{"compound": "monoclinic Be2Ge3O8", "space_group": "P2_1/c, No. 14", "system": "temperature: 300", "method": "Boltzmann equation in r2SCAN", "r2SCAN direction-averaged lattice thermal conductivity κ_L at 300 K [W m-1 K-1]": 13.1, "lowest directional κ_L at 300 K (r2SCAN, phonon BTE) [W m-1 K-1]": 10.87, "κ_ph anisotropy ratio (max/min, 300 K, r2SCAN-BTE)": 1.43, "⟨Γ/ω⟩ (phonon BTE, r2SCAN, 300 K) [%]": 1.30, "fractional contribution of intermode tunnelling to κ_ph at T = 300 K from the phonon Boltzmann equation in r2SCAN [%]": 4.00}
{"compound": "(210)-oriented cubic AsLiPd2 surface", "space_group": "Fm-3m, No. 225", "method": "GGA-PBEsol", "remark": "perhaps lowered by a distortion", "specific surface energy [J/m2]": 0.92}
{"compound": "(11-2)-oriented monoclinic AgInMg2Se4 surface", "space_group": "Cm, No. 8", "method": "r2SCAN+rVV10", "specific surface energy [J/m2]": 0.57}
{"compound": "rhombohedral In3O6Sn", "space_group": "R-3, No. 148", "method": "phonons alone in r2SCAN, at 300 K", "electronic mean free path ℓ at T = 300 K calculated with r²SCAN [nm]": 20.5}
{"compound": "cubic Cs4Ge3Si", "space_group": "P-43n, No. 218", "method": "r²SCAN", "B_0 [GPa]": 13}
{"compound": "tetragonal Re3Ru2Ta9W", "space_group": "I4mm, No. 107", "method": "r²SCAN", "atomic volume [A^3/atom]": 16.5}
{"compound": "rhombohedral BBe4Fe", "space_group": "R3m, No. 160", "method": "r²SCAN", "ΔE_f [eV atom⁻¹]": -0.08}
{"compound": "monoclinic Cu3Ge2LiO6", "space_group": "C2/m, No. 12", "method": "r²SCAN", "mass density [g/cc]": 5.86, "signed distance to the hull of all other phases (positive above) [meV/atom]": -26, "cohesive energy [eV atom⁻¹]": 4.61}
{"compound": "hexagonal AlCuPr", "space_group": "P-62m, No. 189", "method": "r²SCAN", "mass density [g/cc]": 6.15, "signed distance to the hull of all other phases (positive above) [meV/atom]": -3, "D(E_F) [per eV per atom]": 0.66}
{"compound": "ZnSnN2", "space_group": "P3m1", "method": "HSE", "calculated smallest valence-to-conduction band separation at the same k-point [eV]": 2.05, "mass density [g/cc]": 7.27, "signed distance to the hull of all other phases (positive above) [meV/atom]": 172}
{"compound": "hexagonal C4NNb5", "space_group": "P-6m2, No. 187", "method": "isotropic Eliashberg theory in r2SCAN", "isotropic Migdal–Eliashberg critical temperature [K]": 4.9}
{"compound": "hexagonal GaInSSe", "space_group": "P6_3mc, No. 186", "method": "HSE06+D3", "ΔE_f [eV atom⁻¹]": -0.64}
{"compound": "In2O2F", "space_group": "Ibca", "method": "r2SCAN+rVV10", "net magnetic moment μ [μB/atom]": 0.00}
{"compound": "orthorhombic As5Br4Ga5H5I", "space_group": "Pmn2_1, No. 31", "method": "r2SCAN+rVV10", "atomic volume [A^3/atom]": 23.3}
{"compound": "monoclinic Hg8Mo3O13", "space_group": "P2/c, No. 13", "method": "r2SCAN, of the electrons alone, at long wavelengths", "index of refraction": 2.522, "birefringence δ": 0.717}
{"compound": "Tb4ZrAl15", "space_group": "R-3m", "method": "r²SCAN", "mass density [g/cc]": 5.01, "signed distance to the hull of all other phases (positive above) [meV/atom]": 33, "D(E_F) [per eV per atom]": 0.26}
{"compound": "hexagonal Al2CoCu3O6", "space_group": "P6_3/mcm, No. 193", "method": "r2SCAN+U", "ΔE_f [eV atom⁻¹]": -1.95}
{"compound": "monoclinic Bi3S6Sb", "space_group": "C2/m, No. 12", "method": "r²SCAN", "mass density [g/cc]": 5.42, "signed distance to the hull of all other phases (positive above) [meV/atom]": 32, "cohesive energy [eV atom⁻¹]": 3.08}
{"compound": "cubic BiKNaTl", "space_group": "F-43m, No. 216", "method": "r2SCAN+rVV10", "mass density [g/cc]": 6.31, "signed distance to the hull of all other phases (positive above) [meV/atom]": 59, "cohesive energy [eV atom⁻¹]": 2.07}
{"compound": "hexagonal Hg3Th", "space_group": "P6_3/mmc, No. 194", "method": "linear response in r2SCAN", "electron-phonon mass enhancement parameter λ at the r2SCAN level": 0.48}
{"compound": "TaMnCo2", "space_group": "Fm-3m", "method": "r²SCAN", "max. atomic moment [μB]": 3.56, "magnetization [T]": 1.33, "magnitude of the spin polarization at the Fermi level [%]": 81, "energy advantage of parallel spin alignment over the best alternative arrangement [meV per magnetic atom]": 115}
{"compound": "SmN", "space_group": "P63mc", "experimental value": "SmN (Fm-3m): net moment = 0.0175 μB/atom (roughly, with spin and orbital parts nearly cancelling)", "method": "r²SCAN", "remark": "4f moments left out", "net magnetic moment μ [μB/atom]": 0.00}
{"compound": "cubic Cu7Nb", "space_group": "Fm-3m, No. 225", "method": "r²SCAN", "shear modulus [GPa]": 58, "tensile modulus [GPa]": 155}
{"compound": "orthorhombic LiNRu7", "space_group": "Cmc2_1, No. 36", "method": "r²SCAN", "ΔE_f [eV atom⁻¹]": -0.07}